First-principles data

HSE06@PBE gives the rocksalt MgS (001) surface (Fm$\bar{3}$m) (12.9 Å thin film) a theoretical band gap of 3.83 eV.
rev-vdW-DF2 predicts that a 2D sheet of α-GeS (number of layers: 3) has a cleavage energy of 0.49 J/m².
PET-OMat-S (machine-learned potential) gives Co8AsP3 (Pm) a shear modulus (Hill average) of 68.53 GPa, a Young's modulus (Hill average) of 183.6 GPa, a highest zone-centre vibration of the computed cell of 455.0 cm⁻¹ and an energy of mixing from Co2P and Co2As in the Pnma structure of 1.526 meV/atom.
DFT-PBE gives rocksalt NaBr a volume of 27.3 Å³ per atom. Experimentally, NaBr (Fm-3m) has a volume of 26.64 Å³/atom (diffraction).
PBE+D3(BJ) gives CuAlI4 (C2/m) (remark: without LO-TO splitting) a top optical phonon of 285 cm⁻¹.
DFT-PBEsol gives a selenium atom occupying a sulfur lattice site (Se$_\text{S}$) in tetragonal PdS (1 out of 16) a lattice constant a of 6.423 Å, a lattice constant c of 6.598 Å, a mean distance from the doped site to its 4 nearest neighbours of 2.413 Å and a change in volume per atom of 0.961 %.
revPBE+D3 predicts that a 2D sheet of Sn$_2$Ge$_2$S$_4$Te$_3$Se (remark: doubtful: it includes the strain energy of another functional's geometry) has an energy of mixing from SnGeS2Se2 and SnGeS2Te2 as such sheets of 10.84 meV/atom.
DFT-r2SCAN gives the (001) surface of TiMoSi4 (P2/c) (11.8 Å film) a theoretical band gap of 0.00 eV.
DFT-HSE06 predicts that a sheet of BiSbTe3 (C2/m) (1 layer) has a theoretical smallest direct gap of 1.429 eV.
PET-OMat-S+D3(BJ) (machine-learned potential) predicts that InScN$_2$ (C2/m) has a lowest optical phonon at the zone centre (negative if imaginary) of 116.3 cm⁻¹.
DFT-PBEsol gives 2-MnP$_4$ a theoretical smallest direct gap of 0.597 eV. Experiment gives MnP4 (monoclinic 8-layer (8L), C2/c) a band gap of 0.28 eV (single crystal, thermal gap, twice the resistivity activation energy, resistivity vs temperature).
PET-MAD-S 1.6 (machine-learned potential) gives Ag$_{10}$P$_2$S$_8$I$_3$Cl (Cm) an energy of formation of -0.34 eV per atom.
DFT-PBEsol predicts that the (101) surface of Co2NiSi6 (I4/mmm) (14.8 Å film) (remark: doubtful: it includes the strain energy of another functional's geometry) has a surface energy of 1.94 J/m².
SevenNet-l3i5 (machine-learned potential) predicts that IrTiO$_4$ (Cmmm) has a bulk modulus of 233 GPa.
DFT-PBEsol gives neutral antisite copper on the aluminum sublattice (Cu$_\text{Al}$) (next to 6 Cu and 2 Ru) in Al$_2$CuRu (Amm2) (24-atom supercell) a density of states within about 0.4 eV of the Fermi level of 0.357 states/eV per atom.
DFT-PBEsol gives the GaInSb$_2$ (11$\bar{2}$0) surface (P3m1) (4.5 Å thin film) a surface energy of 0.38 J/m².
revPBE gives Ta$_2$BP (R$\bar{3}$m) (remark: doubtful: it includes the strain energy of another functional's geometry) an energy of formation of -0.66 eV per atom.
DFT-PBE predicts that NiZr$_2$P (P2$_1$/m) has a shortest distance between two atoms of 2.316 Å.
DFT (LDA) gives As substituting for Te (next to 3 Hf) in Hf2ZrSe3Te3 (Cm) (16.7% As) (remark: doubtful: the average over energy may be far from the value at the Fermi level itself, and can even change the other way) a density of states within about 0.4 eV of the Fermi level of 0.270 states/eV per atom.
r2SCAN+rVV10 predicts that a 2D sheet of PtSnS$_2$Se$_2$ (Pm) (number of layers: 2) has a theoretical smallest direct gap of 1.253 eV.
DFT-r2SCAN predicts that the AlGa$_2$PAs$_2$ (010) surface (Cm) (5.9 Å thin film) has an ionization potential of 5.52 eV.
DFT-PBEsol gives In$_2$HgSe$_4$ (C2) a volume of 28.3 Å³ per atom. In the lab, In2HgSe4 (I-4) shows a volume of 28.00 Å³/atom (diffraction).
DFT-PBEsol predicts that the (110) surface of CoCuAl2 (P4/mmm) (6.1 Å film) has a density of states within about 0.2 eV of the Fermi level of 0.579 states/eV per atom and a spin polarisation near the Fermi level of -9.60 %.
DFT-PBE gives the (010) surface of PdNiGeSi (Pmc21) (18.2 Å film) a density of states within about 0.2 eV of the Fermi level of 0.389 states/eV per atom.
DFT-PBE predicts that Al$_3$NiRu (I4mm) has a lowest optical phonon at the zone centre (negative if imaginary) of 149.8 cm⁻¹.
DFT (LDA) predicts that the NiCoSi$_2$ (110) surface (Pmm2) (4.4 Å thin film) has a work function of 5.11 eV.
DFT-PBE gives the GaInS$_3$ (11$\bar{2}$0) surface (R3c) (9.7 Å thin film) a surface energy of 0.29 J/m².
DFT-PBEsol predicts that Ba4S3O (Pm-3m) (remark: doubtful: the cell and its end members may not have kept one structure) has an energy of mixing from BaO and BaS in the Fm-3m structure of 138.9 meV/atom.
DFT-r2SCAN gives Nb substituting for Zr (site 4 of 4) in HfZr2TiSi4 (Pm) (25% Nb) a density of states within about 0.4 eV of the Fermi level of 0.335 states/eV per atom.
PBE+D3(BJ) predicts that a neutral indium vacancy defect (Vac$_\text{In}$) in GaInTe$_2$ (P$\bar{6}$m2) (32-atom supercell) has a mean outward shift of the defect site's first shell of neighbours of -0.733 Å and a largest shift of a host atom of 1.340 Å.
PBE+D4 gives the B1 SrO (001) surface (12.8 Å thin film) an ionization potential of 3.54 eV.
rev-vdW-DF2 predicts that a sheet of PbBi2Se4 (R-3m) (1 layer) has a mean distance to the nearest neighbour of 2.952 Å, a height between the outermost atoms of 10.67 Å and a lattice constant a of 4.199 Å.